{"formula": "olivine-type NaEuGeO₄", "case": "calculated at 600 K", "xc": "DFT (r2SCAN)", "κ_lat [W/(m·K)]": 1.9, "isotopically pure κph [W/(m·K)]": 2.0, "κ_lat (grain size 100 nm) [W/(m·K)]": 1.6, "phonon thermal diffusivity [mm²/s]": 0.72, "isochoric heat capacity per unit volume [MJ/(m³ K)]": 2.70, "heat-capacity-weighted phonon–phonon linewidth in per cent of frequency": 5.6}
{"formula": "orthorhombic Sr₅Ga₂N₄ (strontium gallium nitride)", "sg": "#64", "case": "calculated at 300 K", "xc": "DFT (r2SCAN)", "κ_lat [W/(m·K)]": 2.6, "isotopically pure κph [W/(m·K)]": 2.6, "κ_lat (grain size 100 nm) [W/(m·K)]": 1.8, "phonon thermal diffusivity [mm²/s]": 1.5, "isochoric heat capacity per unit volume [MJ/(m³ K)]": 1.75, "heat-capacity-weighted phonon–phonon linewidth in per cent of frequency": 2.1}
{"formula": "orthorhombic BaEr₂Se₄ (barium erbium selenide)", "sg": "#62", "case": "calculated at 600 K", "xc": "r²SCAN+rVV10", "κ_lat [W/(m·K)]": 1.3, "isotopically pure κph [W/(m·K)]": 1.3, "κ_lat (grain size 100 nm) [W/(m·K)]": 1.1, "phonon thermal diffusivity [mm²/s]": 0.90, "isochoric heat capacity per unit volume [MJ/(m³ K)]": 1.47, "heat-capacity-weighted phonon–phonon linewidth in per cent of frequency": 2.6}
{"formula": "LuBiO2", "sg": "R-3m", "case": "at 600 K", "xc": "DFT (r2SCAN)", "remark": "metallic, and in good metals electrons carry most of the heat; the lattice part leaves out scattering by electrons, so may be too high", "κ_lat [W/(m·K)]": 3.3, "isotopically pure κph [W/(m·K)]": 3.3, "κ_lat (grain size 100 nm) [W/(m·K)]": 2.9, "phonon thermal diffusivity [mm²/s]": 1.5, "isochoric heat capacity per unit volume [MJ/(m³ K)]": 2.28, "heat-capacity-weighted phonon–phonon linewidth in per cent of frequency": 5.6}
{"formula": "monoclinic CaGe(PO₄)₂", "sg": "#15", "case": "calculated at 300 K", "xc": "DFT (r2SCAN)", "κ_lat [W/(m·K)]": 4.2, "isotopically pure κph [W/(m·K)]": 4.2, "κ_lat (grain size 100 nm) [W/(m·K)]": 3.3, "phonon thermal diffusivity [mm²/s]": 1.8, "isochoric heat capacity per unit volume [MJ/(m³ K)]": 2.31, "heat-capacity-weighted phonon–phonon linewidth in per cent of frequency": 2.0}
{"formula": "celsian (BaAl₂Si₂O₈)", "case": "calculated at 600 K", "xc": "DFT (r2SCAN)", "κ_lat [W/(m·K)]": 1.5, "isotopically pure κph [W/(m·K)]": 1.5, "κ_lat (grain size 100 nm) [W/(m·K)]": 1.5, "phonon thermal diffusivity [mm²/s]": 0.61, "isochoric heat capacity per unit volume [MJ/(m³ K)]": 2.52, "heat-capacity-weighted phonon–phonon linewidth in per cent of frequency": 5.5}
{"formula": "orthorhombic antiperovskite Ca₃GeO", "sg": "#62", "case": "calculated at 600 K", "xc": "DFT (r2SCAN)", "κph ∥ a [W/(m·K)]": 1.6, "κL along b [W/(m·K)]": 1.5, "lattice part of the thermal conductivity along c [W/(m·K)]": 1.6}
{"formula": "orthorhombic MgZnHfO₄ (magnesium zinc hafnium oxide)", "sg": "#74", "case": "calculated at 600 K", "xc": "DFT (r2SCAN)", "κph ∥ a [W/(m·K)]": 5.0, "κL along b [W/(m·K)]": 6.9, "lattice part of the thermal conductivity along c [W/(m·K)]": 4.4}
{"formula": "tetragonal BeCdGe₂P₄", "sg": "#82", "case": "calculated at 300 K", "xc": "DFT (r2SCAN)", "κ_lat [W/(m·K)]": 20, "isotopically pure κph [W/(m·K)]": 22, "κ_lat (grain size 100 nm) [W/(m·K)]": 6.1, "phonon thermal diffusivity [mm²/s]": 11, "isochoric heat capacity per unit volume [MJ/(m³ K)]": 1.77, "heat-capacity-weighted phonon–phonon linewidth in per cent of frequency": 0.48}
{"formula": "Sr3B2S6", "sg": "C2/c", "case": "at 600 K", "xc": "DFT (r2SCAN)", "κ_lat [W/(m·K)]": 0.91, "isotopically pure κph [W/(m·K)]": 0.92, "κ_lat (grain size 100 nm) [W/(m·K)]": 0.82, "phonon thermal diffusivity [mm²/s]": 0.55, "isochoric heat capacity per unit volume [MJ/(m³ K)]": 1.67, "heat-capacity-weighted phonon–phonon linewidth in per cent of frequency": 5.5}
{"formula": "InAsO4", "sg": "Pnma", "case": "at 600 K", "xc": "DFT (r2SCAN)", "κph ∥ a [W/(m·K)]": 2.5, "κL along b [W/(m·K)]": 2.6, "lattice part of the thermal conductivity along c [W/(m·K)]": 2.3}
{"formula": "rhombohedral Cu₂MnCr₃Se₈ (copper manganese chromium selenide)", "sg": "#166", "case": "calculated at 300 K", "xc": "DFT (r2SCAN)", "remark": "metallic, and in good metals electrons carry most of the heat; the lattice part leaves out scattering by electrons, so may be too high", "κph ∥ a [W/(m·K)]": 10, "κL along b [W/(m·K)]": 10, "lattice part of the thermal conductivity along c [W/(m·K)]": 9.9}
{"formula": "NaLi2PO4", "sg": "Pnma", "case": "at 600 K", "xc": "DFT (r2SCAN)", "κph ∥ a [W/(m·K)]": 1.9, "κL along b [W/(m·K)]": 3.3, "lattice part of the thermal conductivity along c [W/(m·K)]": 2.2}
{"formula": "triclinic InV₂O₆ (indium vanadium oxide)", "sg": "#2", "case": "calculated at 600 K", "xc": "r²SCAN+U", "κ_lat [W/(m·K)]": 2.8, "isotopically pure κph [W/(m·K)]": 2.8, "κ_lat (grain size 100 nm) [W/(m·K)]": 2.4, "phonon thermal diffusivity [mm²/s]": 0.83, "isochoric heat capacity per unit volume [MJ/(m³ K)]": 3.31, "heat-capacity-weighted phonon–phonon linewidth in per cent of frequency": 6.2}
{"formula": "BiGaCrO6", "sg": "P42nm", "case": "at 300 K", "xc": "DFT (r2SCAN)", "κ_lat [W/(m·K)]": 7.7, "isotopically pure κph [W/(m·K)]": 7.8, "κ_lat (grain size 100 nm) [W/(m·K)]": 5.1, "phonon thermal diffusivity [mm²/s]": 2.7, "isochoric heat capacity per unit volume [MJ/(m³ K)]": 2.88, "heat-capacity-weighted phonon–phonon linewidth in per cent of frequency": 2.0}
{"formula": "monoclinic Te₂O₅", "sg": "#4", "case": "calculated at 300 K", "xc": "DFT (r2SCAN)", "κph ∥ a [W/(m·K)]": 7.0, "κL along b [W/(m·K)]": 9.2, "lattice part of the thermal conductivity along c [W/(m·K)]": 3.4}
{"formula": "orthorhombic Gd₃GaO₆ (gadolinium gallium oxide)", "sg": "#36", "case": "calculated at 300 K", "xc": "DFT (r2SCAN)", "κph ∥ a [W/(m·K)]": 4.9, "κL along b [W/(m·K)]": 4.0, "lattice part of the thermal conductivity along c [W/(m·K)]": 6.2, "experiment": "thermal conductivity = 3.2 W/(m K) (polycrystal, 98% dense, 295 K, laser flash)"}
{"formula": "orthorhombic Sn₃GeO₈", "sg": "#71", "case": "calculated at 300 K", "xc": "DFT (r2SCAN)", "κph ∥ a [W/(m·K)]": 34, "κL along b [W/(m·K)]": 22, "lattice part of the thermal conductivity along c [W/(m·K)]": 23}
{"formula": "orthorhombic CeBS₃", "sg": "#33", "case": "calculated at 600 K", "xc": "DFT (r2SCAN)", "κph ∥ a [W/(m·K)]": 0.60, "κL along b [W/(m·K)]": 0.70, "lattice part of the thermal conductivity along c [W/(m·K)]": 1.0}
{"formula": "trigonal Dy₂O₂(CN₂)", "sg": "#164", "case": "calculated at 600 K", "xc": "DFT (r2SCAN)", "κph ∥ a [W/(m·K)]": 4.9, "κL along b [W/(m·K)]": 4.9, "lattice part of the thermal conductivity along c [W/(m·K)]": 3.0}
{"formula": "orthorhombic Cu₂FeSiS₄", "sg": "#31", "case": "calculated at 600 K", "xc": "DFT (r2SCAN)", "κph ∥ a [W/(m·K)]": 2.7, "κL along b [W/(m·K)]": 2.6, "lattice part of the thermal conductivity along c [W/(m·K)]": 3.0}
{"formula": "trigonal BaFeRhO₆ (barium iron rhodium oxide)", "sg": "#149", "case": "calculated at 300 K", "xc": "r²SCAN+U", "κ_lat [W/(m·K)]": 5.7, "isotopically pure κph [W/(m·K)]": 5.7, "κ_lat (grain size 100 nm) [W/(m·K)]": 4.4, "phonon thermal diffusivity [mm²/s]": 2.5, "isochoric heat capacity per unit volume [MJ/(m³ K)]": 2.25, "heat-capacity-weighted phonon–phonon linewidth in per cent of frequency": 1.5}
{"formula": "monoclinic Rb₃CuO₂ (rubidium copper oxide)", "sg": "#14", "case": "calculated at 300 K", "xc": "DFT (r2SCAN)", "κph ∥ a [W/(m·K)]": 0.76, "κL along b [W/(m·K)]": 0.73, "lattice part of the thermal conductivity along c [W/(m·K)]": 0.69}
{"formula": "orthorhombic Mg₂CoV₂O₈ (magnesium cobalt vanadium oxide)", "sg": "#64", "case": "calculated at 600 K", "xc": "r²SCAN+U", "κ_lat [W/(m·K)]": 4.1, "isotopically pure κph [W/(m·K)]": 4.1, "κ_lat (grain size 100 nm) [W/(m·K)]": 3.2, "phonon thermal diffusivity [mm²/s]": 1.2, "isochoric heat capacity per unit volume [MJ/(m³ K)]": 3.41, "heat-capacity-weighted phonon–phonon linewidth in per cent of frequency": 3.7}